Computed values

At the PBEsol level, RhMnS4 (P21/c) shows a lattice parameter a of 5.498 Å, a cell length b of 5.493 Å, a c-axis length of 5.498 Å, a volumetric mass density of 5.722 g/cc, an average nearest-neighbour interatomic distance of 2.237 Å and a β angle of the conventional unit cell of 90.44 degrees.
At the PBEsol level, CoCuAl4 (I422) shows a lattice parameter a of 5.879 Å, a c-axis length of 4.839 Å, a volumetric mass density of 4.575 g/cc, an average nearest-neighbour interatomic distance of 2.473 Å and an average distance from Co to its 10 nearest neighbors of 2.483 Å.
According to rVV10, BiSbAs2O8 (Pm) has a lattice parameter a of 4.823 Å, a cell length b of 7.244 Å and a c-axis length of 5.212 Å.
At the LDA level, Al3P2As (Imm2) shows a lattice parameter a of 3.896 Å, a cell length b of 11.69 Å, a c-axis length of 5.507 Å, a volumetric mass density of 2.885 g/cc, an average nearest-neighbour interatomic distance of 2.369 Å and a separation of the closest pair of atoms of 2.357 Å.
At the PBE level, ScInO3 (R32) shows a lattice parameter a of 5.452 Å and a c-axis length of 14.63 Å.
According to PBEsol, Zn4S3Se (Pm) has a lattice parameter a of 6.292 Å, a cell length b of 3.832 Å, a c-axis length of 6.639 Å and a β angle of the conventional unit cell of 90.02 degrees.
According to PBEsol, a La(Sr) center in SrIr2 (I41/amd) (-1% equibiaxial strain parallel to (001), La doping level 12.5%) has a lattice parameter a of 5.354 Å, a c-axis length of 7.748 Å, an average of the 16 shortest interatomic distances from the doping site of 3.178 Å and a relative change in mean atomic volume of 0.103 %.
At the LDA level, Pt2NiCu9 (P4/mmm) shows a lattice parameter a of 3.598 Å and a c-axis length of 10.66 Å.
According to PBEsol, Si substituting for N in wurtzite InN (P63mc) (under -1.5% of biaxial strain in the (0001) plane, 1 in 18) has a lattice parameter a of 3.478 Å, a c-axis length of 5.935 Å, an average of the 4 shortest interatomic distances from the doping site of 2.448 Å and a relative change in mean atomic volume of 2.434 %.
According to PBEsol, rhombohedral Sb (R-3m) has a lattice parameter a of 4.324 Å, a c-axis length of 11.04 Å, a volumetric mass density of 6.784 g/cc, an average nearest-neighbour interatomic distance of 2.933 Å and a separation of the closest pair of atoms of 2.933 Å. As measured, it has a = 4.301, c = 11.222 Å (A7, hexagonal axes) and a density of 6.691 g/cm³ (at STP).
At the PBE level, a sheet of SrHfSe6 shows a lattice parameter a of 3.918 Å and a geometric thickness (center to center of the outermost atoms) of 8.803 Å.
According to PBE, Si2GeO6 (C2) has a lattice parameter a of 8.806 Å, a cell length b of 4.999 Å, a c-axis length of 5.573 Å and a β angle of the conventional unit cell of 90.66 degrees.
At the r2SCAN level, NaCrSe2 (R-3m) shows a lattice parameter a of 3.760 Å, a c-axis length of 20.30 Å, a volumetric mass density of 4.668 g/cc, an average nearest-neighbour interatomic distance of 2.666 Å and a separation of the closest pair of atoms of 2.567 Å. Experimentally, it has a = 3.729 Å (α-NaFeO2 type, hexagonal axes).
At the PBE level, a Br(Se) center in Mg2Cd2S3Se (Cmmm) (-1% (010) epitaxial strain ({001} in tetragonal indexing), dopant fraction 1/4) shows a lattice parameter a of 7.623 Å, a cell length b of 11.09 Å, a c-axis length of 3.810 Å, an average of the 6 shortest interatomic distances from the doping site of 2.881 Å and a relative change in mean atomic volume of 0.874 %.
At the PBEsol level, a Zn(Al) center (next to 8 Al, 1 Nb and 3 Ti) in TiNbAl6 (C2/m) (with 16.7% zinc) shows a lattice parameter a of 9.418 Å, a cell length b of 3.776 Å, a c-axis length of 7.596 Å, an average of the 12 shortest interatomic distances from the doping site of 2.792 Å and a relative change in mean atomic volume of -1.016 %.
At the r2SCAN level, a Cl(O) center (site 4 of 4) in disodium phosphate (Na2HPO4) (P21) (substituted fraction x = 1/16) shows a lattice parameter a of 5.900 Å, a cell length b of 6.772 Å, a c-axis length of 5.347 Å and a relative change in mean atomic volume of 7.725 %.
At the rev-vdW-DF2 level, a Pb(Bi) center in GeBi2Te4 (R-3m) (substituted fraction x = 1/8) shows a lattice parameter a of 4.345 Å, a c-axis length of 41.43 Å, an average of the 6 shortest interatomic distances from the doping site of 3.213 Å and a relative change in mean atomic volume of -0.730 %.
According to PBEsol, eta-AuSn4 (Ccce) has a lattice parameter a of 6.557 Å, a cell length b of 11.75 Å and a c-axis length of 6.447 Å. Experimentally, AuSn4 (Ccce) has a = 6.547, b = 11.757, c = 6.496 Å (X-ray diffraction, on the paper's own axes).
At the PBEsol level, a (111) film of Zr3Cd (about 8 Å thick) shows a lattice parameter a of 6.200 Å, an average nearest-neighbour interatomic distance of 3.046 Å and a geometric thickness (center to center of the outermost atoms) of 5.123 Å.
According to LDA, an Au(Ni) center in nickel disilicide (NiSi2) (Fm-3m) (substituted fraction x = 1/8) has a lattice parameter a of 5.443 Å, an average of the 8 shortest interatomic distances from the doping site of 2.496 Å and a relative change in mean atomic volume of 4.809 %.
At the rev-vdW-DF2 level, PbZnS2 (P63mc) shows a lattice parameter a of 3.892 Å and a c-axis length of 14.70 Å.
At the PBEsol level, a Li(Mg) center (site 2 of 3) in Mg5Zn2O7 (R-3m) (with 20% lithium) shows a lattice parameter a of 2.985 Å, a c-axis length of 51.13 Å, an average of the 6 shortest interatomic distances from the doping site of 2.156 Å and a relative change in mean atomic volume of -0.642 %.
According to PBE, a Zn(Al) center (next to 3 Rh) in CoRhAl6 (P-6m2) (substituted fraction x = 1/24) has a lattice parameter a of 4.222 Å, a c-axis length of 7.681 Å, an average of the 3 shortest interatomic distances from the doping site of 2.492 Å and a relative change in mean atomic volume of -0.027 %.
At the PBEsol level, an As(Ge) center (site 3 of 6) in ordered Si0.5Ge0.5 (Cm) (substituted fraction x = 1/18) shows a lattice parameter a of 9.551 Å, a cell length b of 3.930 Å, a c-axis length of 15.20 Å, an average of the 4 shortest interatomic distances from the doping site of 2.468 Å and a relative change in mean atomic volume of 0.241 %.